Simulation summary

TiMoC [I-4m2]
functional: PET-OMAD-S (machine-learned potential)
average volume per atom: 12.6 Å3/atom

TaInN2 [P3m1]
functional: MACE-MPA-0 (machine-learned potential)
remark: doubtful: it relaxed to a cell whose proportions differ from the given one's by over 8%
average volume per atom: 19.5 Å3/atom

discandium carbide [P-3m1]
functional: SevenNet-0 (machine-learned potential)
average volume per atom: 18.0 Å3/atom

w-indium nitride
functional: r²SCAN
average volume per atom: 15.6 Å3/atom
measured: volume = 15.39 Å³/atom (diffraction)